Computed values

r2SCAN meta-GGA gives Cu<sub>2</sub>AlGaCl<sub>8</sub> (C2, No. 5) a calculated energy band gap of 2.6 eV.
r²SCAN+SOC predicts that Zr<sub>2</sub>Si (I4/mcm, No. 140) (using the Zr<sub>2</sub>Ge cell parameters) has a calculated energy band gap of 0.0 eV. When unstrained Zr2Si (tetragonal, I4/mcm) is measured, the band gap is 0 eV (metallic, no gap).
HSE06 hybrid DFT predicts that BeHgS2 (Cm) (+0.75% biaxial strain in the (001) plane) has a calculated energy band gap of 2.1 eV.
GW (G₀W₀@HSE06) gives Sc<sub>3</sub>AlO<sub>6</sub> (P-3m1, No. 164) a calculated energy band gap of 5.6 eV.
HSEsol gives ordered Mg<sub>0.25</sub>Cd<sub>0.75</sub>Te (P-4m2, No. 115) a calculated energy band gap of 1.8 eV.
HISS predicts that BrF5 (Cmc21) (at 4.5 GPa) has a calculated energy band gap of 5.6 eV.
DFT-LDA gives GaAl<sub>2</sub>N<sub>3</sub> (I-4m2, No. 119) ((001)-plane biaxial strain: -3%) a calculated energy band gap of 3.0 eV. Measurements on GaAl2N3 (alloy, P63mc) find a band gap of 4.87 eV (film, optical transmittance and reflectance).
r²SCAN+D3(BJ) predicts that VMoS<sub>4</sub> (Pm, No. 6) has a calculated energy band gap of 0.0 eV.